First-principles data

## PtAs2 (Pa-3)
optB88-vdW results
formation energy: -0.49 eV per atom
experiment: formation enthalpy -175.7 kJ/mol, or -0.6071 eV/atom (powder, 298 K, torsion effusion decomposition pressures)

## Ni2TmB2C (I4/mmm)
HSEsol results
formation energy: -0.55 eV per atom

## hexagonal Mn5Si3 (P63/mcm)
HSE06 results
formation energy: -0.12 eV per atom
experiment: formation enthalpy -230.1 kJ/mol

## ZrSeS (P3m1)
r2SCAN+D4 results
formation energy: -1.69 eV per atom

## Ru2Si3 (Pbcn)
MACE-MPA-0 (a learned potential that was trained on PBE), at its own relaxed structure and not DFT's results
formation energy: -0.59 eV per atom

## CdBi2S4 (C2/m)
PBE results
formation energy: -0.43 eV per atom

## CuAu-type IrNb
HSE06+D3 results
formation energy: -0.66 eV per atom

## NaH (Fm-3m)
r2SCAN+rVV10 results
formation energy: -0.30 eV per atom
experiment: formation enthalpy -56.3 kJ/mol (rock-salt, 298 K)

## BiPdEr (F-43m)
optB86b-vdW results
formation energy: -0.93 eV per atom

## Ga4BaSe7 (Pc)
PBE results
formation energy: -0.88 eV per atom

## Cr5B3 (I4/mcm)
r²SCAN results
formation energy: -0.28 eV per atom
experiment: formation enthalpy -248.9 kJ/mol, or -0.3225 eV/atom (tetragonal, 298 K)

## AlH3 (R-3c)
PET-OMATPES (a learned potential that was trained on r2SCAN), at its own relaxed structure and not DFT's results
formation energy: -0.08 eV per atom
experiment: formation enthalpy -2.73 kcal/mol, or -0.0296 eV/atom (298 K)